compound	space group	case	functional	remark	result	lab value
Pb2SSe	R-3m	uniaxial strain ε = +3% along [0001]	PBE	-	strain energy 3.915 meV atom⁻¹; uniaxial normal stress (compression negative) 1.550 GPa	-
YScIn2N4	Cm	-	SevenNet-0 (machine-learned potential)	-	formation energy -0.80 eV atom⁻¹	-
In2BSb3	Imm2	-	PBEsol	doubtful	average DOS within approximately ±0.2 eV of the Fermi level 0.081 states/eV per atom	-
ZrSnSe4	Cmmm	-	LDA	-	average DOS within approximately ±0.2 eV of the Fermi level 0.213 states/eV per atom	-
MoSe2	-	two-dimensional structure, uniaxial strain of +1% parallel to the shortest primitive vector	HSE03	-	computed bandgap 1.70 eV	-
Hf2Nb3N5	R-3m	under an applied pressure of 5 GPa	PBE	-	average DOS within approximately ±0.2 eV of the Fermi level 0.394 states/eV per atom	-
TiNbAl4	Amm2	-	r2SCAN	-	formation energy -0.45 eV atom⁻¹	-
ScTi6Ta	P-6m2	-	PBE	-	formation energy 0.05 eV atom⁻¹	-
LiNbO3	Amm2	-	AM05	doubtful: it includes the strain energy of another functional's geometry	formation energy -2.46 eV atom⁻¹	LiNbO3 (rhombohedral, R3c): formation enthalpy = -1342 kJ/mol (powder, 298 K, oxide melt solution calorimetry with thermochemical cycle)
ZnCd3Se4	P-43m	-	PBEsol	-	compression modulus 55 GPa	-
RbPbI2Br	Pmmm	starting symmetry: Pmmm	PBE	-	computed bandgap 2.08 eV	-
InGaSSe	P3m1	(0001)-plane biaxial strain: -1.2%	PBE0@PBE	-	computed bandgap 2.19 eV	-
RuCo2Ni2Si10	I4mm	under an applied pressure of 8 GPa	PBE	-	computed bandgap 0.00 eV	-
B20 PtAl	-	-	TPSS	-	atomic volume 14.7 Å³ per atom	-
BaAl2ZrO6	I-42m	-	SevenNet-l3i5 (machine-learned potential)	-	lowest zone-centre optic mode frequency (negative when imaginary) -200.4 cm-1	-
CuAu-ordered Ga2PAs	P-4m2	-	r2SCAN	-	atomic volume 21.5 Å³ per atom	-